First-principles data

rutile SnO2 in P42/mnm, (101) surface, 5.3 Å film
functional: PBEsol+D3(BJ)
theoretical smallest direct gap: 0.814 eV
experimental value: bulk SnO2 (tetragonal, P42/mnm): band gap = 3.6 eV

BaTeI in Immm, (010) surface, 6.5 Å film
functional: hybrid DFT (HSE06)
theoretical smallest direct gap: 2.795 eV

TaHfScO6 in P42nm, No. 102, (100)-oriented surface, 7.2 Å thick film
functional: DFT (PBEsol)
theoretical smallest direct gap: 3.458 eV

Al2Ga2NP3 in P3m1, No. 156, (11-20)-oriented surface, 9.2 Å thick film
functional: hybrid DFT (HSE06)
theoretical smallest direct gap: 2.382 eV

InZnCsP2 in C2/m, No. 12, (010)-oriented surface, 6.2 Å thick film
functional: HISS
theoretical smallest direct gap: 0.748 eV

ScKSe2 in R3m, No. 160, (11-20)-oriented surface, 17.7 Å thick film
functional: HSE12s
theoretical smallest direct gap: 2.587 eV

Mg2SeTe in I-42d, No. 122, (110)-oriented surface, 4.4 Å thick film
functional: HISS
theoretical smallest direct gap: 4.232 eV

strontium hexafluorogermanate in R-3m, No. 166, (11-20)-oriented surface, 7.1 Å thick film
functional: HSEsol
theoretical smallest direct gap: 8.394 eV

Po3Bi2 in R-3m, No. 166, two-dimensional structure, thickness of 3 layers
functional: HSEsol
theoretical smallest direct gap: 0.372 eV

NiPtS4 in P2/m, No. 10, two-dimensional structure, thickness of 2 layers
functional: rMS-RPBEl
theoretical smallest direct gap: 0.581 eV

CdSiN2 in I-42d, No. 122
functional: hybrid DFT (HSE06)
theoretical smallest direct gap: 3.614 eV

LaBS3 in P21/m, No. 11, (100)-oriented surface, 20.1 Å thick film
functional: HISS
theoretical smallest direct gap: 2.929 eV
experimental value: bulk LaBS3 (Pna21): band gap = 2.9 eV (powder, diffuse reflectance)

cobalt phosphosulfide in Pca21, No. 29, (100)-oriented surface, 10.7 Å thick film
functional: HSE12s
theoretical smallest direct gap: 1.327 eV

germanium monosulfide in P63mc, No. 186, two-dimensional structure, thickness of 2 layers
functional: hybrid DFT (HSE06)
theoretical smallest direct gap: 2.408 eV
experimental value: bulk GeS (Pnma): smallest direct gap = 1.6 eV (single crystal, room-temperature absorption)

sodium hydrosulfide in R3m, No. 160
functional: hybrid DFT (HSE06)
theoretical smallest direct gap: 4.340 eV

wurtzite-derived Mg2SbN3 in Cmc21, (100) surface, 5.1 Å film
functional: DFT (PBEsol)
theoretical smallest direct gap: 1.298 eV

ZrRb2Br6 in Fm-3m, No. 225
functional: GW (G0W0@r2SCAN)
theoretical smallest direct gap: 5.138 eV

laurionite-type HPbOI, (010)-oriented surface, 4.2 Å thick film
functional: vdW-DF-C09
theoretical smallest direct gap: 2.631 eV

La2O3 in R-3c
functional: HISS+SOC
theoretical smallest direct gap: 6.153 eV
experimental value: La2O3 (C-form, Ia-3): optical gap = 5.6 eV (film, onset of strong absorption, UV absorption edge)

SnPbS2, thin (10-10)-oriented layer, ~8 Å thick ({211} of the parent cubic lattice), outermost Pb replaced by Sr
functional: hybrid DFT (HSE06)
theoretical smallest direct gap: 0.928 eV

gallium monoxide in P41212, No. 92
functional: HSEsol
theoretical smallest direct gap: 4.841 eV

Ba2AuP in Fm-3m, (110) surface, 13.8 Å film
functional: hybrid DFT (HSE06)
theoretical smallest direct gap: 1.024 eV

CaP4 in P21/c, No. 14, (010)-oriented surface, 12.9 Å thick film
functional: HISS
theoretical smallest direct gap: 1.757 eV

ZrSe2Br2 in P-1, No. 2
functional: HSEsol
theoretical smallest direct gap: 2.112 eV
hole mass (harmonic mean over directions): 1.560 m_e